Computed values

Formula & Symmetry & System & experimental value & Method & Remark & top zone-centre optical mode [cm-1] \\
\hline
hcp Zn & P63/mmc & +2% uniaxial strain along [0001], other dimensions held & unstrained Zn (hcp, P63/mmc): highest zone-centre phonon 4.57 THz (80 K, Γ3+ mode) & DFT-PBEsol & without LO-TO splitting & 141 \\
CdZn5S3Se3 & Cm & - & - & SevenNet-0 (machine-learned potential) & without LO-TO splitting & 274 \\
marcasite-type ruthenium diarsenide & - & +1.5% uniaxial deformation along [010] & - & SevenNet-l3i5 (machine-learned potential) & without LO-TO splitting & 292 \\
GaInSeTe & R3m, no. 160 & +0.5% equibiaxial strain in (0001) & - & PBE+D3(BJ) & without LO-TO splitting & 244 \\
bismuth trisulfide & R-3m, no. 166 & -1.5% equibiaxial strain in (0001) & - & PET-MAD-S 1.6+D3(BJ) (machine-learned potential) & without LO-TO splitting & 282 \\
Ti2CrPt & Fm-3m & - & - & DFT-PBEsol & without LO-TO splitting & 282 \\
InGaAlP3 & P3m1 & -1.5% uniaxial strain along [1-100] & - & GFN1-xTB (tight binding) & without LO-TO splitting & 390 \\
molybdenum diselenide & - & ultrathin sheet, biaxially strained in plane by -1% & - & GFN1-xTB (tight binding) & without LO-TO splitting & 306 \\
CuNi3In2 intermetallic & P-6m2, no. 187 & - & - & MACE-MPA-0 (machine-learned potential) & without LO-TO splitting & 238 \\
Ta2Si3C5 & R3m, no. 160 & - & - & MACE-MPA-0 (machine-learned potential) & without LO-TO splitting & 776 \\
w-aluminum nitride & - & - & AlN (F-43m): highest zone-centre phonon 646 cm⁻¹ (film, infrared spectroscopic ellipsometry) & DFT (LDA) & without LO-TO splitting & 736 \\
MnAl3 intermetallic & Pm-3m, no. 221 & - & - & BLYP & without LO-TO splitting & 338 \\
HfSi3C4 & R3m, no. 160 & - & - & DFT-PBEsol & without LO-TO splitting & 873 \\
zirconium aluminum carbide Zr5Al2C3 & R-3m, no. 166 & - & - & PET-OMat-S (machine-learned potential) & without LO-TO splitting & 590 \\
Li2AuAsO4 & P-42m, no. 111 & - & - & DFT-PBEsol & without LO-TO splitting & 744 \\
Au3Cu4 & Imm2 & - & - & EAM (force field) & doubtful: it relaxed to a cell whose proportions differ from the given one's by over 8%; without LO-TO splitting & 222 \\